* güggenite (MgCu2O3), (010) facet, slab thickness = 4.8 Å: PBE (remark: doubtful) magnetic moment 0.17 μB/atom
* 2H-MoSe2 [P63/mmc]: HSE06@PBE calculated widest gap near the Fermi level 1.266 eV, calculated gap between filled and empty levels 1.266 eV [observed: band gap = 1.2 eV (single crystal, optical absorption)]
* SnHgSeTe [Pm, monoclinic], biaxially strained by -1.6% in the (100) plane (tetragonal {100}): r²SCAN+rVV10 (remark: doubtful) density of states within about 0.4 eV of the Fermi level 0.334 states/eV per atom
* K2AgAuO4 [P-1, triclinic]: SevenNet-l3i5+D3(BJ) (machine-learned potential) shear modulus (Hill average) 24.95 GPa, Young's modulus (Hill average) 64.85 GPa, highest zone-centre vibration of the computed cell 523.2 cm⁻¹, Poisson's ratio (Hill average) 0.300, longitudinal speed of sound in a polycrystal 3.832 km/s, transverse speed of sound in a polycrystal 2.049 km/s